Computed values

formula & method & V/N [Å^3/atom] & expt. \\
\hline
B1 strontium sulfide & r²SCAN & 27.7 & volume = 27.27 Å³/atom (diffraction) \\